DFT results

Sc₄AgIn₂Ga (space group R-3m, #166) / PET-OMAD-S (machine-learned potential) (remark: without LO-TO splitting) / top optical phonon: 217 cm-1
AgSbSe (space group Pnma, #62), (010) surface, 6.4 Å film / r2SCAN meta-GGA / surface energy: 0.26 J/m2
Co3PtAl4 (space group Im-3m) / r2SCAN meta-GGA / volume: 12.3 Å³/atom
β-TeI, neutral V_Te (5-fold site), 24-atom cell, I-rich / r2SCAN+D4+SOC (remark: doubtful: it includes the strain energy of another functional's geometry) / defect formation energy: 0.61 eV
Mg₂Sc₃Hf (space group P4/mmm, #123), Cu_Mg, 1 in 8 / r2SCAN+SOC / density of states within about 0.4 eV of the Fermi level: 0.976 states/eV per atom
Nb₆C₃N (space group R3, #146), neutral V_C (site 2 of 3), 40-atom cell, from the pure elements / HSE06 hybrid DFT (remark: doubtful: it includes the strain energy of another functional's geometry) / defect formation energy: 1.54 eV
PbSe (space group P63/mmc) / DFT-LDA (remark: doubtful: it includes the strain energy of another functional's geometry) / energy of formation: -0.42 eV/atom; vs measured: PbSe (NaCl type, Fm-3m): formation enthalpy -23.8 kcal/mol (298 K)
In2Al2BAs2P3 (space group Cm) / DFT (PBEsol) / mean electron mass: 0.38 m_e
RbBS₂ (space group R-3c, #167) / DFT (PBEsol) / volume: 26.8 Å³/atom; vs measured: volume 26.48 Å³/atom (diffraction)
Rb₄CdP₂ (space group R-3m, #166), Si_P, 1 in 8 / DFT (PBEsol) / net spin moment of the cell: 1 μB / largest spin moment on one atom: 0.174 μB
LuHCl (space group R-3m, #166), atomically thin sheet, 2 layers / HSE06+D3(BJ) (remark: doubtful) / work function: 2.84 eV
MgIrGe (space group P-62m, #189), (10-10) surface, 17.1 Å film / r2SCAN meta-GGA / density of states within about 0.2 eV of the Fermi level: 0.423 states/eV per atom